| Crystal | Space group | Case | Theory | Remark | Result | measured |
|---|---|---|---|---|---|---|
| Ga2In3As4Sb | Cm, #8 | Ga_In× defect (site 2 of 3), supercell size: 30 atoms, reference: pure elements | PBEsol | - | defect formation energy -0.13 eV | - |
| Zn2Hg2STe3 | Cm, #8 | V_Zn× defect (next to 4 Te), 32 atoms/cell | r²SCAN | - | calculated widest gap near the Fermi level 0.265 eV; calculated gap between filled and empty levels 0.000 eV | - |
| Zr2CrTi2Mn | Cmcm | - | PET-OMat-S (machine-learned potential) | - | elastic Debye temperature 225.9 K | - |
| Zn2Ag2MgSr(11-20) surface | P-3m1, #164 | 9.0 Å thick | BEEF-vdW | doubtful: it includes the strain energy of another functional's geometry | surface energy 0.76 J/m2 | - |
| ordered Ba0.0625Sr0.9375 | P4/mmm, #123 | V_Sr× defect (site 6 of 7), 32-atom supercell, Sr-rich conditions | r2SCAN+D3(BJ)-ATM+SOC | doubtful: it includes the strain energy of another functional's geometry | defect formation energy 1.20 eV | - |
| MgV2O6 | C2/m | - | PBEsol | doubtful: this method may have relaxed the cell to another structure than the given one | bulk modulus 39 GPa | - |
| Ag8Al | I4/mmm | - | PBEsol | - | lowest optical phonon at the zone centre (negative if imaginary) 83.21 cm⁻¹ | - |
| ordered Sr0.8Ca0.2O(110) surface | I4/m, #87 | 5.6 Å thick | HISS | - | calculated smallest direct gap 3.603 eV | - |
| Cs2AsBr5 | I4mm, #107 | V_Br× defect (site 2 of 2), 32 atoms/cell | HSE06 | - | calculated widest gap near the Fermi level 2.278 eV; calculated gap between filled and empty levels 2.278 eV; net spin moment of the cell 1 μB; largest spin moment on one atom 0.555 μB | - |
| Co2TeO3Cl2 | P21/m, #11 | freestanding sheet, number of layers: 2 | r2SCAN+rVV10 | - | net moment 0.75 μB/atom | - |
| In3Ru2Sc3 | P-62m, #189 | Cd_In defect, 1 of 9 replaced | r²SCAN | - | lattice constant a 7.423 Å; lattice constant c 3.290 Å; mean distance from the doped site to its 12 nearest neighbours 3.109 Å; change in volume per atom -0.165 % | - |
| V5S4(101) surface | I4/m, #87 | 8.8 Å thick | r2SCAN+D3(BJ)-ATM | - | work function 3.78 eV | - |
| Ga2AuRhSr(110) surface | P4/nmm, #129 | 4.4 Å thick | r²SCAN | - | density of states within about 0.2 eV of the Fermi level 0.538 states/eV per atom | - |
| Ga4Si2TeSe | I-4, #82 | - | PBEsol | - | volume 24.6 Å³/atom | - |
| Cu4Ca2Si3P | P4mm, #99 | Cu_Si× defect (site 3 of 3), 40 atoms/cell | HSE06 | - | density of states within about 0.4 eV of the Fermi level 0.213 states/eV per atom | - |
| Al4InAsSb2P2 | Imm2, #44 | - | r²SCAN | doubtful | mean electron mass 0.37 m_e | - |
| NiCO5 | P1, #1 | - | rVV10 | doubtful: the run may have ended in a false, metastable or unconverged electronic or spin state | mean electron mass 2.48 m_e | - |
| IrSb2(001) surface | P21/c, #14 | 9.1 Å thick | HSE06 | - | calculated band gap 0.00 eV | bulk IrSb2 (P21/c): band gap = 0.98 eV (polycrystal, from high-temperature transport measurements) |
| MoLi4O5 | P-1, #2 | P_O defect (site 2 of 5), 1 of 20 replaced | r²SCAN | - | substitution energy 7.05 eV | - |
| C40 chromium disilicide | P6222, #180 | Ag_Si defect, 1 of 18 replaced | PBEsol+DMFT | - | largest lasting moment of a d shell in the paramagnet 0.316 μB; largest instantaneous moment of a d shell 1.895 μB | - |
| Al3GaCo3 | R-3m, #166 | - | PBEsol | - | density of states within about 0.4 eV of the Fermi level 0.540 states/eV per atom; spin polarisation near the Fermi level 7.64 %; largest spin moment on one atom 0.238 μB | - |
| Rb3Te2Se | P3, #143 | - | PBEsol | - | energy of formation -0.84 eV/atom | - |
| ZnCd3Mg2S6 | P3m1, #156 | Ag_Cd defect (site 1 of 3), 1 of 12 replaced | LDA | doubtful: the moment doesn't fit the electron count, so bands are partly filled on this k-mesh | net spin moment of the cell 0.531 μB; largest spin moment on one atom 0.114 μB | - |
| zinc carbodiimide | R-3m, #166 | - | vdW-DF2 | - | calculated band gap 1.93 eV | ZnCN2 (I-42d): band gap = 4.32 eV (indirect gap) |
| CaRbBrI2 | P21/m, #11 | Te_Br defect, 1 of 6 replaced | PBEsol | - | net spin moment of the cell 1 μB | - |
| Ga2KRbH2 | Cm, #8 | - | r²SCAN | - | volume 23.0 Å³/atom | - |
| MoLa2O6 | I41/acd, #142 | Ni_Mo defect, 1 of 4 replaced | r²SCAN | - | lattice constant a 5.822 Å; lattice constant c 31.60 Å; mean distance from the doped site to its 4 nearest neighbours 1.689 Å; change in volume per atom -0.852 % | - |
| MAX-phase niobium gallium carbide | - | Ge_C defect, 1 of 8 replaced | PBEsol | - | substitution energy 4.07 eV | - |
| GaPtV6 | Pm-3, #200 | v_Ga× defect, supercell size: 32 atoms, reference: pure elements | r2SCAN+D3(BJ)-ATM | - | defect formation energy 4.21 eV | - |
| Co23B6 | Fm-3m | Si substituting for Co (next to 3 B), 1 in 23 | r²SCAN | - | density of states within about 0.4 eV of the Fermi level 0.856 states/eV per atom; spin polarisation near the Fermi level -60.74 %; net spin moment of the cell 32.64 μB; largest spin moment on one atom 2.281 μB | - |
| VW2Se6 | Cm, #8 | - | r2SCAN+D3(BJ) | - | volume 20.2 Å³/atom | - |
| InCa3N3(0001) surface | P63/m, #176 | 12.5 Å thick | LDA | - | ionization energy 4.37 eV | - |